Calculated properties

Q: What does r2SCAN give for ScTi3Ni8 [R3m, rhombohedral]?
A: The density of electronic states g(E) within roughly 0.4 eV on either side of the Fermi level is 1.057 states/eV per atom.

Task: estimate the SCAN0 result for a neutral V_{Se} center (site 3 of 3) in ordered Cd0.6Hg0.4Se [Cm, monoclinic] (30-atom cell).
Answer: computed largest spacing between adjacent energy levels near the Fermi level 2.135 eV and computed energy of the lowest unoccupied state relative to the highest occupied state 2.135 eV

Task: estimate the LDA result for a Nb_{Ti} center in 1T-titanium ditelluride (1 in 9) (remark: doubtful: it includes the strain energy of another functional's geometry).
Answer: substitution energy 0.92 eV

Q: What does HSE06 give for Sc4C3 [I-43d]?
A: The bulk modulus K is 121 GPa.
In experiments on it, the bulk modulus is 157 GPa.